Calculated properties

[GLLB-SC] ZnBeS2 (space group Pmn21): mean electron mass = 0.41 electron masses
[HISS] AlNaSe2 (space group C2/c), -1.6% isotropic strain within the (001) plane: calculated band gap = 4.08 eV
[TPSSh] Ba2AuN (space group R3m): calculated smallest direct gap = 1.321 eV
[r²SCAN+D3(BJ)-ATM] fergusonite NbLaO4 (space group C2/c), -1% isotropic strain within the (010) plane: calculated band gap = 4.28 eV [lab value: NbLaO4 (C2/c): optical gap 4.35 eV (from a fit that allows for excitons, at an unstated temperature, by diffuse reflectance, on a powder)]